First-principles data

Compound & Symmetry & Case & Functional & Remark & Result & experimental value \\
\hline
MnSiSb2 & P3m1, no. 156 & (11-20)-oriented surface, 5.9 Å thick layer & LDA & doubtful & DOS within ~0.2 eV of E_F 0.339 states/eV per atom; spin polarisation of the electronic states near the Fermi level 46.96 %; maximum atom-resolved spin moment 2.486 Bohr magnetons & - \\
HgMg5S4Se2 & Cm & - & PET-OMAD-S (machine-learned potential) & - & isotropic shear modulus μ (Hill approximation) 14.68 GPa; Young's modulus E in the Hill approximation 40.32 GPa; maximum zone-centre phonon frequency ω_max of the modelled cell 354.5 cm^-1; Hill-averaged Poisson ratio 0.373; aggregate compressional wave velocity V_P 4.554 km s⁻¹; S-wave velocity of the polycrystalline material 2.050 km s⁻¹ & - \\
ordered ZnSe0.5Te0.5 & P3m1, no. 156 & (11-20)-oriented surface, 8.3 Å thick layer & HSE06@PBE & - & electron affinity 3.2 eV & - \\
zinc-blende ZnS & F-43m & - & PET-MAD-S 1.6 (machine-learned potential) & - & cell volume per atom 20 Å^3/atom & volume = 19.09 Å³/atom (diffraction) \\